DFT results

r2SCAN run on KBaTiTaO6 (R3m, No. 160) (remark: without LO-TO splitting) finished: top optical phonon = 848 cm-1
PBE0 run on HfSiO4 (P6422, No. 181) (remark: without LO-TO splitting) finished: top optical phonon = 1126 cm-1; vs expt.: HfSiO4 (I41/amd): highest zone-centre phonon = 1022 cm⁻¹ (powder, Raman spectroscopy)
HSEsol run on ordered Mg0.25Cd0.75Te (Amm2, No. 38) (remark: without LO-TO splitting) finished: top optical phonon = 255 cm-1
HSE06+D3 run on ScSb (F-43m, No. 216) (remark: without LO-TO splitting) finished: top optical phonon = 230 cm-1